DFT results

- GeSb2STe3 [R3m, rhombohedral]: HSE06 (remark: doubtful: the step to a band edge, which was taken from another method's bands, may not hold here) calculated band gap 0.50 eV
- Zn2Cd2TeSe2S [P2, monoclinic]: PBEsol formation energy -0.55 eV/atom
- RuIrCo [Imm2], (100) surface, 4.0 Å film: MACE-MPA-0 (machine-learned potential) surface energy 2.66 J/m2
- L10 NiPt, (110) slab, thickness t = 5.8 Å: PBE work function 5.26 eV
- NbSSe [R3m], sheet, 1 layer: LDA (remark: doubtful) work function 6.11 eV
- Mg4ZnO5 [C2/m], (100) surface, 4.3 Å film: SCAN electron affinity 3.76 eV
- HfZr3O8 [P-4m2], neutral Hf vacancy, 48-atom cell: PBEsol mean outward shift of the defect site's first shell of neighbours 0.086 Å, largest shift of a host atom 0.191 Å
- arsenopyrite-type RuSbTe [P21/c, monoclinic], (001) slab, thickness t = 12.1 Å: PBEsol mean distance to the nearest neighbour 2.554 Å, distance between the film's outermost nuclei 10.09 Å, shortest distance between two atoms 2.490 Å
- Hg2Al3InSe8 [C2]: PET-OMAD-S (machine-learned potential) shear modulus (Hill average) 19.29 GPa, Young's modulus (Hill average) 48.50 GPa, highest zone-centre vibration of the computed cell 380.0 cm⁻¹, energy of mixing from HgIn2Se4 and HgAl2Se4 in the I-4 structure 1.654 meV/atom, Poisson's ratio (Hill average) 0.257, longitudinal speed of sound in a polycrystal 3.238 km/s
- ZnAlGaSe4 [I-4, tetragonal], neutral Ga-on-Al antisite defect (GaAl), 35-atom supercell: r2SCAN+rVV10 calculated widest gap near the Fermi level 2.446 eV, calculated gap between filled and empty levels 2.446 eV
- ordered Sc0.5Al0.5N [Pna21, orthorhombic]: PET-OMat-S (machine-learned potential) formation energy -1.55 eV/atom
- fluorite-type nickel disilicide, (110) slab, thickness t = 3.8 Å: r2SCAN work function 4.52 eV [experimental value: NiSi2 (Fm-3m): work function = 5.03 eV]
- PtPd3Ni2Si3 [Amm2, orthorhombic]: PBEsol density of states within about 0.2 eV of the Fermi level 0.217 states/eV per atom, shear modulus (Hill average) 68.57 GPa, Young's modulus (Hill average) 185.6 GPa
- PbF2 (plumbous fluoride) [Fm-3m, cubic], (111) slab, thickness t = 13.6 Å: MACE-MPA-0 (machine-learned potential) surface energy 0.20 J/m2
- YNbO4 (yttrium orthoniobate) [Cmmm, orthorhombic]: PBE calculated band gap 2.28 eV [experimental value: YNbO4 (C2/c): optical gap = 4.3 eV (luminescence excitation spectrum)]
- α-tungsten monoboride [I41/amd, tetragonal]: LDA lattice constant a 3.101 Å, lattice constant c 16.78 Å, density 16.03 g/cm³, mean distance to the nearest neighbour 2.083 Å, shortest distance between two atoms 1.868 Å [experimental value: a = 3.1, c = 17 Å (tetragonal), density = 16 g/cm³ (tetragonal, X-ray density)]
- Re3S4Cl [P-1, triclinic], isolated sheet, 2-layer: LDA electron affinity 5.53 eV
- K4ZnP2 [R-3m, rhombohedral], neutral P vacancy (VP), 28-atom supercell: PBEsol+D3 (remark: doubtful: the moment doesn't fit the electron count, so bands are partly filled on this k-mesh) net spin moment of the cell 0.684 μB, largest spin moment on one atom 0.096 μB
- Mg2SnSiO6 [R3, rhombohedral], B dopant on a Si site (BSi), sublattice concentration 1/4: r2SCAN net spin moment of the cell 1 μB, largest spin moment on one atom 0.231 μB
- B2 ruthenium monoaluminide: AM05 formation energy -0.61 eV/atom [experimental value: formation enthalpy = -120 kJ/mol]
- ordered Mg0.75Zn0.25O [R-3m, rhombohedral], (11-20) slab, thickness t = 4.5 Å: PBE mean distance to the nearest neighbour 2.056 Å, distance between the film's outermost nuclei 2.966 Å, shortest distance between two atoms 1.994 Å
- Ce2ZrS6 [P-3m1, trigonal], Y dopant on a Ce site (YCe), sublattice concentration 1/8: r2SCAN substitution energy 0.70 eV
- β-carborundum: LDA volume 10.1 Å³/atom [experimental value: volume = 10.35 Å³/atom (diffraction)]
- Fe3C2 [I4/mmm], (110) surface, 8.0 Å film: PBE calculated band gap 0.00 eV